crystal & space group & system & method & remark & result & experiment \\
\hline
As1 Ga4 P3 & P-4m2 & -1.6% biaxial strain in the (001) plane & HSE06@PBE & - & computed bandgap energy 1.83 eV & GaP0.75As0.25 (alloy, F-43m): band gap = 2.12 eV (300 K, indirect, single-crystal epitaxial film, optical measurement) \\
B1 Ga1 P2 & P-4m2 & at 10 GPa & PBEsol+D3(BJ) & - & average volume per atom 14.3 A^3/atom & - \\
S3 Se5 W4 & Cm & -3.6% biaxial strain in the (100) plane, other dimensions held & HSE06+D3(BJ) & - & computed direct gap Eg,dir 1.625 eV & - \\
Br2 S1 Sr2 & Ibam & on the lattice of Sr2SI2 & GGA-PBE & - & computed bandgap energy 2.69 eV & - \\
Fe1 Mn1 Ni1 Pt1 & Pmmm & - & GGA-PBEsol & doubtful: it includes the strain energy of another functional's geometry & formation energy from the elements -0.07 eV atom⁻¹ & - \\
GaN (gallium mononitride) & - & - & GGA-PBEsol & - & average volume per atom 11.3 A^3/atom & volume = 11.52 Å³/atom (diffraction) \\
ScCuZr2O6 & I-42m & - & GGA-PBEsol & - & formation energy from the elements -2.72 eV atom⁻¹ & - \\
Ge1 Pt1 Ru1 Si1 & P4mm & - & GGA-PBE & - & DOS near EF (about ±0.2 eV) 0.556 states/eV per atom; Fermi-surface average of vF 3.321 10⁵ m/s; spin polarization near EF 18.90 %; maximum site-projected spin moment 0.424 μ_B & - \\
Pb1 Sc2 Zn1 & P4/mmm & +4.5% uniaxial strain along [100], other dimensions held & PET-OMat-S (machine-learned potential) & without LO-TO splitting & ω_max(Γ) 200 cm^-1 & - \\
Mo1 N2 W1 & P3m1 & -1% biaxial strain in the (0001) plane & GGA-PBE & - & DOS near EF (about ±0.2 eV) 0.352 states/eV per atom; strain energy 4.905 meV per atom; average in-plane normal stress (+ tensile, − compressive) -7.620 GPa & - \\
Br2 Ca1 Cs1 I1 & Pmma & - & r2SCAN+D4 & - & formation energy from the elements -2.28 eV atom⁻¹ & - \\
In1 N2 Sc1 & P3m1 & - & WC & - & electron effective mass m* 0.20 mₑ & - \\
TiWN2 & P3m1 & - & r²SCAN & - & DOS near EF (about ±0.2 eV) 0.181 states/eV per atom; Fermi-surface average of vF 2.828 10⁵ m/s & - \\
beta-bismuth(I) iodide & - & +3.6% biaxial strain in the (100) plane & HSE06@PBE & - & computed bandgap energy 0.73 eV & BiI (C2/m): band gap = 0.12 eV (at 316 K, by angle-resolved photoemission, on a single crystal) \\
Li2MnV3O8 & R-3m & at 2 GPa & LAK & - & net magnetization 0.57 μB per atom & - \\
B2 ScRu & Pm-3m & +0.75% biaxial strain in the (001) plane & CHGNet 0.3.0 (machine-learned potential) & without LO-TO splitting & ω_max(Γ) 92 cm^-1 & - \\